First-principles data

At the HISS level, the (110) face of BiMnO$_4$ in #141 (5.1 Å film) shows a theoretical band gap E$_g$ of 2.27 eV.
At the PBEsol level, the (11-20) face of HgK$_2$Cs$_2$Sb$_2$ in #166 (6.1 Å film) shows an electron affinity χ of 1.63 eV.
At the r2SCAN+D3(BJ) level, a nanosheet of OsO$_2$Cl$_2$ in #139 (1 layer) (remark: doubtful) shows a net magnetization of 0.23 μB per atom.
At the HSEsol+SOC level, BiY$_4$Te$_3$ in #65 shows a density of states within about 0.4 eV of the Fermi energy of 0.425 states/eV per atom.
At the PBEsol+DMFT level, the (100) face of CoIrTi$_6$ in #139 (4.3 Å film) shows a long-time d-shell moment in the paramagnet (maximum over sites) of 0.186 μ_B, a largest unscreened (instantaneous) d-shell local moment of 1.707 μ_B and a quasiparticle mass renormalization of 1.209.
At the BLYP level, the (110) surface of La2O in P4/mmm (5.1 Å film) (remark: doubtful: it includes the strain energy of another functional's geometry) shows a surface energy of 0.53 J/m2.
According to MACE-MPA-0 (machine-learned potential), Al$_4$Pt$_2$Mn in #166 has a cell volume per atom of 15.4 Å³ per atom.
At the r2SCAN+SOC level, W$_3$VTa$_2$ in #123 shows a formation enthalpy of -0.06 eV/atom.
According to HSE06, the (10-10) surface of WRu5 in P-62m (12.2 Å film) has a density of states within about 0.2 eV of the Fermi energy of 0.815 states/eV per atom.
At the r2SCAN level, a vanadium-for-Ti substitution in MoSi2-type PdTi$_2$ in #139 (1 in 18) shows a lattice parameter a of 3.094 Å, a unit cell dimension c of 9.917 Å, an avg. dopant–NN distance (14 neighbors) of 2.909 Å and a change in average atomic volume of -0.675 %.
According to r2SCAN, N substituting for S (site 8 of 9) in a sheet of W2Mo3S9Se (5.56% N) (remark: doubtful) has a total spin magnetic moment of the cell of 0.333 μ_B and a maximum local spin moment of 0.075 μ_B.
At the PBEsol level, a neutral Ni-on-Rh antisite (site 1 of 3) in Rh5Ni2 in I4/mmm (35-atom cell, Ni-rich) shows an E$_f$ of 0.26 eV.
According to r2SCAN, Ag$_2$RaSiS$_4$ in #23 has a cell volume per atom of 24.1 Å³ per atom.
According to HISS, the (110) surface of Ag4Sn in I4/m (9.2 Å film) has a workfunction of 3.66 eV.
At the HSE03 level, the (110) face of Ni$_2$Ge$_3$O$_8$ in #12 (9.8 Å film) shows an electron affinity χ of 4.24 eV.
According to r2SCAN+D4, a neutral Sr vacancy (next to 4 Ga and 12 Zn) in Sr3Zn8Ga3 in P-1 (28-atom cell) has a density of states within about 0.4 eV of the Fermi energy of 0.343 states/eV per atom.
At the r2SCAN level, a (110) slab of Fe$_2$Ge (about 11 Å thick, with Co for the outermost Fe) shows a net magnetization of 1.45 μB per atom.
According to LDA, Rb2VAs2 in Ibam has a maximum local spin moment of 1.522 μ_B.
At the PBEsol level, a Fe-for-Pt substitution ($\mathrm{Fe_{Pt}}$) in L12 Cu$_3$Pt (11.1% Fe) shows a density of states within about 0.4 eV of the Fermi energy of 0.512 states/eV per atom, a spin polarization near E$_F$ of -23.09 %, a total spin magnetic moment of the cell of 3.73 μ_B and a maximum local spin moment of 2.952 μ_B.
According to HSE06, a Ti-for-Zn substitution ($\mathrm{Ti_{Zn}}$) in cubic spinel Ga$_2$ZnO$_4$ (1 in 4) (remark: doubtful: the moment doesn't fit the electron count, so bands are partly filled on this k-mesh) has a theoretical largest E$_g$ near the Fermi energy of 3.968 eV, a theoretical HOMO-LUMO gap of 0.000 eV, a total spin magnetic moment of the cell of 1.75 μ_B and a maximum local spin moment of 1.495 μ_B.
According to HSE06, the (010) face of AlCuNi in #63 (17.6 Å film) has a workfunction of 4.68 eV.
At the PBEsol level, InGa2AlAs4 in Pm shows a theoretical HOMO-LUMO gap of 0.195 eV.
At the r2SCAN-L level, MnBr$_2$ in #186 shows a maximum local spin moment of 4.498 μ_B. Experiment gives MnBr2 (trigonal, P-3m1) an ordered moment of 5 μB (for Mn, 1.35 K).
At the PBEsol level, the (001) face of Ni$_3$V$_2$ in #63 (6.1 Å film) shows a density of states within about 0.2 eV of the Fermi energy of 1.336 states/eV per atom, a spin polarization near E$_F$ of 3.13 % and a maximum local spin moment of 0.474 μ_B.
According to SevenNet-0 (machine-learned potential), Pt$_2$W$_3$Cr$_3$ in #155 has a cell volume per atom of 14.6 Å³ per atom.
According to r2SCAN+rVV10, Fe$_2$Mg in #194 has a cell volume per atom of 14.3 Å³ per atom.
According to rVV10, an As-for-Se substitution ($\mathrm{As_{Se}}$) in CoSe in #164 (1 in 18) has a density of states within about 0.4 eV of the Fermi energy of 1.060 states/eV per atom.
According to PBE0, a Cl-for-O substitution ($\mathrm{Cl_{O}}$) in SrHOBr in #186 (1 in 8) (remark: doubtful: differences from other cells or methods may come from unequal k-meshes, smearings or other settings) has a maximum local spin moment of 0.681 μ_B.
According to HSE06+D3(BJ), a neutral Sb-on-Te antisite defect ($\mathrm{Sb_{Te}}$) (site 1 of 3) in Sb$_2$SeTe$_2$ in #2 (30-atom cell) has a theoretical largest E$_g$ near the Fermi energy of 0.444 eV and a theoretical HOMO-LUMO gap of 0.000 eV. In experiments on undoped Sb2SeTe2 (alloy, R-3m), the band gap is 0.42 eV (98 K, FTIR).
According to PBEsol, the (001) surface of Pd2Au2AgCu2 in C2/m (17.7 Å film) has a surface energy of 1.59 J/m2.
According to PBEsol, SnAl$_5$La$_3$O$_{14}$ in #150 has a hole effective mass m$_h$* harmonically averaged over directions of 2.856 m0.
At the r2SCAN+SOC level, Sr$_4$Pd$_4$Au$_4$As$_4$Bi$_3$Sb in #107 shows a density of states within about 0.4 eV of the Fermi energy of 0.412 states/eV per atom.